DFT results

When α-MoSi2 (I4/mmm) is calculated with PBEsol, the N(E_F) is 0.083 states/eV per atom.

We ran PBEsol on AgIn (C2/m) and found that its mean atomic volume is 20.2 Å³ per atom.

When SnWO5 (Pmn2_1) is calculated with PBE, the harmonic mean of the directional hole effective masses is 2.473 m_e.

We ran PBE+U on FeNi2O4 (Fd-3m) and found that its heat of formation is -1.33 eV per atom.

When Mo2Se3Te (P3m1) (+2.4% (0001) biaxial strain) is calculated with PBE+D3(BJ), the calculated lowest direct bandgap is 0.875 eV. In experiments on Mo2Se3Te (alloy, P63/mmc), the optical gap is 1.42 eV (1 layer, photoluminescence peak).

When CuPt-ordered Ga2PAs (R3m) is calculated with PBE+D3(BJ) (remark: without LO-TO splitting), the highest phonon wavenumber at q = 0 (without LO–TO splitting) is 356 1/cm.

When Sc3GaAl2N6 (Amm2) (+2.4% equibiaxial strain in (100), other strain components zero) is calculated with r²SCAN, the harmonic mean of the directional hole effective masses is 0.417 m_e, the E(ε) − E(0) is 17.26 meV per atom and the average in-plane stress (tensile positive) is 9.351 GPa.

When ZnTe (P6_422) (+0.75% (0001) biaxial strain) is calculated with r²SCAN, the lowest optical-branch frequency at the BZ center (negative for an imaginary mode) is 52.72 1/cm.

When CdHgSe2 (R3m) is calculated with PBE, the mean atomic volume is 30.2 Å³ per atom.

We ran rev-vdW-DF2 on BAs (P6_3/mmc) and found that its calculated density is 3.911 g cm⁻³, its nearest-neighbor distance averaged over all atoms is 1.956 Å, its lattice parameter a is 3.388 Å and its mean distance d_avg of the 3 nearest atoms from the As site is 1.956 Å. Measurements on BAs (zincblende, F-43m) find a density of 5.22 g/cm³ (300 K).

When MoTaSe4 (P-6m2) is calculated with rev-vdW-DF2, the mean atomic volume is 21.3 Å³ per atom.

When Li4NbO4 (I4/m) (at 16 GPa) is calculated with PBE, the density of states within about 0.2 eV of the Fermi energy is 0.028 states/eV per atom.

When WC (P6_3mc) (+1% (0001) biaxial strain) is calculated with r²SCAN, the lattice parameter a is 3.191 Å, the c-axis lattice parameter is 11.62 Å, the calculated density is 12.70 g cm⁻³, the nearest-neighbor distance averaged over all atoms is 2.003 Å, the shortest C–neighbor distance in the first coordination shell is 1.992 Å and the longest center-to-vertex distance in the C coordination polyhedron is 2.061 Å. Measurements on unstrained WC (P-6m2) find a density of 15630 kg/m³ (298 K).

We ran MACE-MPA-0 (machine-learned potential) on Ba2TiPbO6 (P4/mmm) and found that its lowest optical-branch frequency at the BZ center (negative for an imaginary mode) is -303.0 1/cm.

When MgAl2O4 (I4/mmm) is calculated with PBEsol (remark: doubtful), the density of states within about 0.2 eV of the Fermi energy is 0.036 states/eV per atom.

We ran SevenNet-0+D3(BJ) (machine-learned potential) on YScGaN3 (P3m1) and found that its mean atomic volume is 11.7 Å³ per atom.

We ran AM05 on AgHgBiS3 (Cc) and found that its harmonic mean of the directional hole effective masses is 0.769 m_e.

We ran MACE-MPA-0 (machine-learned potential) on IrPd2NiSi4 (Pm) and found that its modulus of rigidity (Hill average) is 70.13 GPa and its Young's modulus (Voigt–Reuss–Hill average) is 183.9 GPa.

When Hf2TaNi2Si3 (Cm) (-2.4% (001) biaxial strain) is calculated with PBEsol, the density of states within about 0.4 eV of the Fermi energy is 0.426 states/eV per atom and the average in-plane stress (tensile positive) is -9.191 GPa.

We ran LDA on Hf5Ga3 (P6_3/mcm) and found that its density of states within about 0.4 eV of the Fermi energy is 0.732 states/eV per atom.

When a sheet of BiAsN2F2 is calculated with PBEsol, the EA is 3.61 eV.

When Fe7Co (Pmmm) is calculated with PBE (remark: doubtful), the density of states within about 0.2 eV of the Fermi energy is 1.227 states/eV per atom, the spin polarization ratio near the Fermi energy is -0.59 % and the largest local spin magnetic moment μ_spin is 1.864 μ_B.

We ran PBE+D3(BJ) on TiS2 (P-3m1) (+3% equibiaxial strain in (0001), other strain components zero) (remark: without LO-TO splitting) and found that its highest phonon wavenumber at q = 0 (without LO–TO splitting) is 352 1/cm.

When SnSiGe2 (R3m) (+2% biaxial strain in the (10-10) plane) is calculated with PW91, the density of states within about 0.2 eV of the Fermi energy is 0.050 states/eV per atom.